DFT results

* monoclinic ordered CdS0.75Se0.25 (Pm, No. 6): Stillinger-Weber (force field) volume per atom 25.5 A^3/atom
* SnSi5C6 (C2), at 15 GPa: DFT (LDA) conduction-band effective mass 0.29 mₑ
* cubic perovskite F3NiTl: DFT (PBE) volume per atom 14.2 A^3/atom
* IrCo3GeSi3 (R3): DFT (PBEsol) lowest zone-centre optic mode frequency (negative when imaginary) 137.8 cm-1
* palmierite-type strontium orthovanadate: PBE+U unit cell dimension a 5.723 Å, lattice constant c 20.25 Å [measured: a = 5.621, c = 20.1 Å (diffraction)]
* Ti4Se4TeS3, sheet: DFT (PBEsol) average nearest-neighbor distance 2.468 Å, separation of the outermost nuclei along the surface normal 3.444 Å, unit cell dimension a 6.895 Å, ⟨dNN⟩ (Ti site, 6-fold coordination) 2.511 Å
* Na2Be2AsSb (P-6m2): PET-MAD-S 1.6 (machine-learned potential) volume per atom 20.9 A^3/atom
* orthorhombic GeSiW (Cmcm, No. 63): DFT (r2SCAN) longest W–X distance (X = first-shell neighbor) 2.717 Å
* NbTaSi4 (Pmma): DFT (LDA) calculated bandgap 0.00 eV
* orthorhombic CaO6SrTi2 (Pmm2, No. 25): DFT (PBE) calculated bandgap 2.08 eV
* tetragonal AuSi3Sr (I4mm, No. 107), +2.25% biaxial strain in the (001) plane, other dimensions held: PET-OMAD-S (machine-learned potential) E_strained − E_unstrained 10.55 meV per atom, average in-plane stress (tensile positive) 3.812 GPa
* monoclinic GeO8Si2Zr (C2, No. 5): DFT (PBE) (remark: doubtful) mh* (harmonic average over directions) 3.191 mₑ
* chalcopyrite CuGaSe2 (I-42d): PBEsol0 calculated direct gap Eg,dir 1.905 eV [measured: band gap 1.65 eV (optical absorption)]
* rhombohedral B2NP (R3m, No. 160): DFT (LDA) bulk modulus B0 231 GPa
* cubic F6K3Sc: DFT (PBEsol) conduction-band effective mass 0.58 mₑ
* Ag3Sb (Pmmn), +2% biaxial strain in the (010) plane: DFT (PBEsol) near-Fermi-level density of states (DOS, window half-width ≈ 0.2 eV) 0.232 states/eV per atom, E_strained − E_unstrained 5.644 meV per atom, average in-plane stress (tensile positive) 2.388 GPa
* Mn3NPd antiperovskite, spins ferromagnetic: DFT (PBEsol) near-Fermi-level density of states (DOS, window half-width ≈ 0.4 eV) 0.902 states/eV per atom, near-EF spin polarization 12.07 %, maximum spin magnetic moment on a single atom 2.506 Bohr magnetons
* TaSi2 (I4/mmm): DFT (LDA) near-Fermi-level density of states (DOS, window half-width ≈ 0.2 eV) 0.288 states/eV per atom, Fermi velocity averaged over the Fermi surface 7.341 10⁵ m/s
* WMoO6, sheet, +1.5% uniaxial strain along a shortest lattice vector, other dimensions held: PBEsol+U conduction-band effective mass 0.35 mₑ
* tetragonal LuS4V (I41/amd, No. 141), -2% uniaxial strain along [110]: RPBE calculated bandgap 0.59 eV
* tetragonal GeO4Zr (P-4m2, No. 115): optB86b-vdW conduction-band effective mass 0.26 mₑ
* tetragonal AuTe2Tl (I-4m2, No. 119): DFT (PBEsol) heat of formation 0.00 eV/atom
* monoclinic C2MoReTe2 (P2/m, No. 10), on the lattice of MoReC2Se2: r2SCAN+rVV10 near-Fermi-level density of states (DOS, window half-width ≈ 0.2 eV) 0.315 states/eV per atom
* triclinic C2CuN2S2 (P-1, No. 2): r2SCAN+rVV10 (remark: doubtful: it includes the strain energy of another functional's geometry) heat of formation 0.18 eV/atom
* alpha-rhombohedral boron, +0.75% uniaxial strain along [1-100]: DFT (r2SCAN) lowest zone-centre optic mode frequency (negative when imaginary) 486.5 cm-1
* orthorhombic Ba2Se6SnTi (Pmm2, No. 25): PET-MAD-S 1.6 (machine-learned potential) lowest zone-centre optic mode frequency (negative when imaginary) -55.13 cm-1
* InAl4P2As3 (R3m), +2% uniaxial strain along [0001], other dimensions held: DFT (PBEsol) average nearest-neighbor distance 2.454 Å, d_min(P–first shell) 2.400 Å, longest P–X distance (X = first-shell neighbor) 2.574 Å
* tetragonal Ge2Si (I-4m2, No. 119), -1% biaxial strain in the (001) plane: DFT (r2SCAN) calculated bandgap 0.65 eV
* tetragonal silica (I-42d, No. 122), at 8 GPa: PBE+D3(BJ) calculated direct gap Eg,dir 6.612 eV [measured: SiO2 (P42/mnm) at ambient pressure: optical gap 8.75 eV (single crystal, 290 K, optical absorption threshold)]
* Cd2ZnTe3 (I-4m2), at 3 GPa: BLYP volume per atom 33.7 A^3/atom
* tetragonal IrRu2Ti (P4/mmm, No. 123): DFT (PBE) near-Fermi-level density of states (DOS, window half-width ≈ 0.2 eV) 1.103 states/eV per atom, Fermi velocity averaged over the Fermi surface 3.458 10⁵ m/s
* rhombohedral BeCTeZr (R3m, No. 160): rev-vdW-DF2 heat of formation 0.25 eV/atom